DFT results

compound & space group & system & theory & remark & result & experiment \\
\hline
[Pd(C$_{2}$H$_{4}$NO$_{2}$)(H$_{2}$O)$_{2}$]⁺(aq) & - & square planar, singlet, ligand bound by 1 amine N and 1 carboxyl O; ligand, in any protonation state: glycinate & B3LYP-D4/C-PCM with 12 explicit outer waters & - & mean length of the Pd–O bonds to the ligand's carboxyl donors 1.986 Å; mean Pd–N_amine distance 2.019 Å; average Pd–O$_{w}$ bond distance 2.071 Å; number of hydrogen bonds donated to outer-sphere water molecules 5; number of hydrogen bonds donated to the solute by outer-shell water molecules 3 & - \\
gaseous AlF(OH)2 & - & name: fluorodihydroxoaluminium & ωB97X-D3(BJ) & - & ZPVE 0.824 eV; minimum harmonic frequency ω$_{min}$ 223 1/cm; max. harmonic vib. freq. 3969 1/cm & - \\
zinc-blende SiGe & F-43m & vacancy of Si next to interstitial H, an ordered alloy, charge 0, spin 1/2, about Cs symmetry, nucleus: Si with 4 Ge at 2.39 to 2.42 Å, 5.96 Å from the atom with the most spin, mean of 2 alike & hybrid DFT (HSE06) & the isotropic part lacks core polarization & ²⁹Si HFC A$_{xx}$ (principal value of smallest magnitude) -12.9 MHz; ²⁹Si A-tensor principal component of second-largest magnitude -13.2 MHz; largest-magnitude principal value of the ²⁹Si hyperfine tensor -24.0 MHz & - \\
a-InGaZnO$_{4}$ cooled at a rate of 270 × 10¹² K/s & - & Zn atom (bonded to 4 O at 1.92 to 2.00 Å), non-defective cell, melt-quench realization 7 & HSE06 on r2SCAN geometries & such values missed their lab check; a learned potential made the glass; the sign means little, as η is near 1 & QCC C_Q for Zn-67 -14.4 MHz & - \\
dissociative electron attachment to gas-phase Hf(NH$_{2}$) giving NH$_{2}$⁻ and Hf & - & - & r2SCAN-D4//ωB97X-D3(BJ) & not checked against measurements; an atom's spin-orbit lowering may be too small & thermodynamic threshold (T = 0 K) 3.82 eV & - \\
bare Si(100), with buckled dimers (p(2×2)) & - & surface Si atom (bonded to 3 Si, and to O of the adsorbate; 0.4 Å below the adsorbate-free surface's top heavy atom) beside intact adsorbed W(CO)6, coverage 0.85 per nm² & HSE06 ΔSCF on r2SCAN+rVV10 geometries & its lab check passed, but had no case like this; at best metastable, as a reacted form is lower & binding energy E$_{b}$ of the silicon 2p3/2 level with respect to the vacuum level of the surface without adsorbates (calibrated to one measured line) 105.41 eV; Si 2p3/2 chemical shift referenced to the substrate's own Si 2p3/2 line 1.12 eV & - \\
[As(C$_{6}$H$_{4}$O$_{2}$)(OH)$_{4}$]⁻(aq) & - & octahedral, singlet, ligand bound by 2 phenolic O; ligand, in any protonation state: catecholate & ωB97M-V/SMD//B3LYP-D4 with no outer waters & - & lowest Wiberg bond order from As to the ligand's phenolic O 0.52; highest Wiberg bond order from As to the ligand's phenolic O 0.53; lowest Wiberg index between arsenic and a hydroxo ligand 0.62; largest Wiberg index between arsenic and any coordinated OH⁻ 0.65 & - \\
amorphous SiO$_{2}$ surface with 4.1 OH groups per nm² & - & band of the O-H stretch of hydrogen-bonded OH bonded to Si (the 2nd highest in wavenumber of 3 such; one mode per cell) at the reacting site before the step O-H* + SiMe3Cl → O-SiMe3* + HCl, lateral cell size 1.5 nm² & r2SCAN+rVV10 & not checked against measurements; one small patch, and a learned potential made the glass & integrated IR absorption intensity per cell, polarised along the surface normal 0.2 km/mol & - \\
gaseous OtBu & - & name: tert-butoxyl radical & ωB97X-D3(BJ) & - & length of the C–H bond 1.101 Å; minimum C-C bond length 1.535 Å; d$_{max}$(C–C bond) 1.549 Å; length of the C–O bond 1.388 Å & - \\
dissociative electron capture by gaseous MnO(OH)$_{2}$ to give Mn(OH)$_{2}$ + O⁻ & - & - & B2GP-PLYP-D3(BJ)//ωB97X-D3(BJ) & not checked against measurements; the double hybrid and the other functionals disagree; spin-contaminated & thermodynamic threshold (T = 0 K) 0.80 eV & - \\
the gas-phase dissociative ionization e⁻ + AlMe2(CH2Ph) → AlMe(CH2Ph)⁺ (rearranged) + CH3 + 2 e⁻ & - & - & ωB97M-V//ωB97X-D3(BJ) & not checked against measurements & thermodynamic threshold (T = 0 K) 9.24 eV & - \\
MoO$_{2}$Cl$_{2}$(ads) → MoOCl$_{2}$(ads) + O(ads) on Mo(110) at a Si precoverage of 10.7 nm⁻² & - & simulation cell of 1.12 nm² in the surface plane & optB88-vdW//rev-vdW-DF2 & the same calculation in rev-vdW-DF2 missed its lab check on clean surfaces' barriers; the barrier may be too high, as the path starts above the reactants' lowest state; the saddle has no imaginary mode on a rigid slab; the surface itself rearranges & E$_{TS}$ − E(gas-phase reactant) -1.54 eV; transition-state destabilization relative to the clean surface, both energies referenced to the gas (positive = less stable) 3.17 eV & - \\
Al2O3/SiO2 on Si(001) & - & Al atom (bonded to 5 O at 1.77 to 2.05 Å; 3.2 Å into the amorphous Al2O3 from the SiO2/Al2O3 interface nearest the channel's lower face) in a stack & r2SCAN ΔSCF on HSE06 geometries & atoms' shifts narrowly missed their lab check; one small model of the interface; a final state kept from drawing electrons into an empty level; the frozen core made Al's shifts 12% off in test molecules & core-level shift (CLS) of Al 2p from its mean binding energy at interior sites of the amorphous Al$_{2}$O$_{3}$ 0.43 eV & - \\
CaSi & Cmcm & paired Ca and Si vacancies & RPBE & the same calculation in r2SCAN missed its lab check on diffusion in compounds; uses lower magnetic states in which it wasn't relaxed & activation energy for migration along [001] 1.19 eV; E$_{a}$ of diffusion along [001], formation energy included, stoichiometric material at 300 °C 3.07 eV & - \\
O-bound H⁺ at the 180° DW on (100) in o-Hf$_{0.5}$Zr$_{0.5}$O$_{2}$ (Pca2_1) & - & unchanged tetragonal pattern, no offset of the polar layers, alternating (001) cation layers, defect of charge +1 at (0.25, 0.75, 0.25) in the nonpolar parent's unit cell, 3-coordinated O site, one defect per 51 Å² of domain wall & LDA on r2SCAN+rVV10 geometries & not checked against measurements; uncorrected for its images' field, which can attract the wall & absolute energy difference between the two domains 0.017 eV & - \\
La-doped tetragonal ZrO$_{2}$ (P42/nmc, 6.25% cation substitution, 1.56% of O sites vacant for charge compensation) with dopants sequentially filling adjacent cation planes perpendicular to the b axis of the polar phase & - & no applied stress or strain, modeled with a Zr$_{30}$La$_{2}$O$_{63}$ cell & HSE06 on r2SCAN+rVV10 geometries & not checked against measurements & HOMO offset relative to the polar orthorhombic Pca2_1 phase, with levels aligned at the anions -0.06 eV; lowest unoccupied level relative to that of the polar Pca21 phase, aligned at the anions 0.49 eV & - \\
monoclinic HfO2 & P21/c & Li on Hf's site, net spin 1 μB at charge 0 and 0 μB at charge -1 & hybrid DFT (HSE06) & - & (−1/0) thermodynamic transition level above the valence band edge 1.50 eV; (−1/0) thermodynamic transition level below the conduction band edge 4.22 eV & - \\
La$_{3}$Pd$_{4}$Si$_{4}$ & Immm & cell setting with a < b < c & DFT (r2SCAN) & - & unit-cell edge length a 4.268 Å; unit-cell parameter b 4.292 Å; lattice parameter c 24.632 Å & a = 4.236, b = 4.29, c = 24.54 Å (polycrystal, 295 K, powder X-ray diffraction, on the paper's own axes) \\
gaseous AlCl(PH3) & - & name: chloro(phosphine)aluminium & binary-encounter-Bethe (BEB) theory on Hartree-Fock orbitals with an ωB97M-V threshold & not checked against measurements & peak total electron-impact ionisation cross-section 11.7 Å²; electron ionization (EI) cross-section peak energy 58 eV & - \\
aluminum interstitial in amorphous Si$_{2}$N$_{2}$O & - & energetically preferred site of each cell, arithmetic mean over cells & PBEsol on r2SCAN geometries & not checked against measurements; a learned potential made the glass; charge or spin leaves the guest in some cells; the guest binds to a flaw of the glass in some cells; this method may prefer other sites & (0/+1) thermodynamic transition level above the valence band edge 1.92 eV & - \\
ZnO & - & Na$_\text{Zn}$-H$_\text{i}$ pair, charge 0, Cs symmetry, local vibrational mode: the 3rd highest of 4, a bend or wag of H across its bond to O & HSE06 at r2SCAN's lattice & - & mode frequency (harmonic) 848 1/cm & - \\
gaseous SiMe2(iBu) & - & name: isobutyldimethylsilicon & CCSD(T)//ωB97X-D3(BJ) & not checked against measurements & vertical ionization energy 7.09 eV; IE_ad 6.01 eV; vertical first electron affinity 0.38 eV; vertical electron detachment energy of the anion 1.53 eV & - \\
amorphous Al$_{2}$O$_{3}$ with a surface OH density of 7.2 nm⁻² & - & surface O atom (bonded to H and 2 Al; donating an H bond to O; 2.5 Å below the adsorbate-free surface's top heavy atom) beside intact adsorbed Si2Cl6, 0.90 nm⁻² coverage & HSE06 ΔSCF on r2SCAN+rVV10 geometries & its lab check passed, but had no case like this; one small patch, and a learned potential made the glass; the surface is metastable, as it has a lower form; a bond of the surface opens & binding energy E$_{b}$ of the oxygen 1s level with respect to the vacuum level of the surface without adsorbates (calibrated to one measured line) 537.84 eV; O 1s chemical shift referenced to the substrate's own O 1s line 1.85 eV & - \\
gaseous Sb(SiH3)3 & - & name: tris(silyl)antimony & ωB97X-D3(BJ) & - & center-to-ligand Sb-Si separation 2.527 Å; silicon–antimony–silicon angle 88 ° & - \\
aqueous cleavage of the Si-O bond of Si(OH)2(O⁻)-OSiH3 (a cluster model of SiO2 in an alkali) by F⁻ & - & 3 added explicit waters, c(etchant) = 1 mol/L, along the associative path & r2SCAN-D4/SMD//B3LYP-D4 & this method missed its lab check; continuum solvation is poor at so high a charge & overall free-energy barrier ΔG‡ (25 °C, largest climb from the reactants or any earlier minimum) 50.2 kJ mol⁻¹; log₁₀(k$_{TST}$/s⁻¹) per bond (25 °C, [etchant] = 1 M) 4.0 & - \\
(0001) face of graphite & - & one impact of a neutral 5 eV Ar atom, 60° off normal, 0 K slab, initial line of flight 1.79 and 1.37 Å from two C atoms of the top layer, depth z positive into the slab from the outermost host atom & r2SCAN molecular dynamics & the total energy wasn't well conserved; one trajectory, not a mean & net potential-energy increase ΔE$_{p}$ after 223.5 fs 0.15 eV & - \\
H-terminated Si(001)-(2×1) with one C atom in the nearest equivalent surface site not bonded to the reaction site & - & reaction H* + H* → H2(g) (recombinative desorption) at the two atoms of one dimer (Si-H and Si-H), 2.36 nm² slab cell & HSE06-D3(BJ)//r2SCAN+rVV10 with a CCSD(T) cluster correction & r2SCAN+rVV10 missed its lab check on barriers & energy barrier 2.84 eV; reverse barrier from the adsorbed products 0.72 eV & - \\
isolated neutral Mg–Ca diatomic system & - & lowest electronic state found, head-on collision, vs. center-of-mass energy & scalar-relativistic LDA & not checked against measurements & r$_{min}$ at 1 eV 2.550 Å; r$_{min}$ at 3 eV 2.098 Å; r$_{min}$ at 10 eV 1.569 Å; r$_{min}$ at 30 eV 1.238 Å; r$_{min}$ at 100 eV 0.904 Å; r$_{min}$ at 300 eV 0.625 Å & - \\
zinc-blende GaAs & F-43m & interstitial Mo, charge 0, atom: As with 4 Ga at 2.44 to 2.51 Å and 1 Mo at 2.86 Å, 2.9 Å from the defect & r2SCAN ΔSCF & such values missed their lab check; one k-point can split like atoms by about 0.3 eV & As 3d XPS chemical shift relative to the defect-free host -0.08 eV; initial-state term of ΔE$_{B}$(As 3d) (defective minus perfect crystal) -0.01 eV; ΔE$_{B}$(As 3d) due to final-state effects (vs. the pristine host) -0.07 eV & - \\
HfSi(210) slab & Pnma & outer planes as cut: Hf2/Si2/Si2/Hf2 at depths of 0.0/0.2/1.9/2.0 Å, axes: 6.9 × 3.8 × 5.2 Å & optB88-vdW//rev-vdW-DF2 & not checked against measurements & surface energy σ 2.55 J m-2 & - \\
Ta replacing Si in the TaN(001) / a-SiO$_{2}$ / TaN(001) stack with 4.0 O atoms per nm² in excess & - & distance 2.2 Å to the electrode's outermost atomic plane, interface 1, bonds to 4 O, 8.0×10¹³ cm⁻² & LAK & one site in one model; the defect moves or rebonds away from this site; includes another atom's leaving its site; not checked against measurements & formation energy at the electrode's Fermi level (against bcc Ta and Si) -0.22 eV & - \\
gaseous HfMeF & - & name: fluoro(methyl)hafnium & PBE0-D3(BJ)//ωB97X-D3(BJ) & not checked against measurements & vertical electron detachment energy of the anion 0.72 eV & - \\